Simulation summary

formula, space group, case, functional, remark, result, experimental value
hexagonal In4AuPdLa12, "P-62m, #189", -, HSE06, -, calculated bandgap 0.00 eV, -
monoclinic SiO2, "Cc, #9", -, r2SCAN, doubtful, hole effective mass (harmonic mean over directions) 2.342 m_e, -
AgMnS2, P63/mmc, -, r2SCAN, doubtful: it relaxed to a cell whose proportions differ from the given one's by over 8%, reflectance (589 nm) 25.86 %; refractive index n (λ = 589 nm) 2.816; optical constant k at λ = 589 nm 0.795; refractive index n (λ = 193 nm) 1.154; optical constant k at λ = 193 nm 1.175, -
NpNi2, R-3m, +1.5% uniaxial strain along [0001], r2SCAN, -, volume 14.7 Å³/atom, unstrained NpNi2 (Fd-3m): volume 14.90 Å³/atom (diffraction)
tetragonal BiScIn, "P4/nmm, #129", at the lattice parameters of MgScBi, LDA, -, N(E) within ~0.2 eV of E_F 0.897 states/eV per atom, -
tetragonal ordered In0.25Ga0.5Al0.25As, "P-42m, #111", -, HSE06, doubtful: the result may have an error that comes from the set-up or the analysis, bulk modulus B_0 76 GPa, -
Rh5Co, P-3m1, -, MACE-MPA-0 (machine-learned potential), without LO-TO splitting, highest optical phonon frequency at Γ 244 1/cm, -
cubic CoCa3O, "Pm-3m, #221", -, r2SCAN, -, formation energy -1.05 eV/atom, -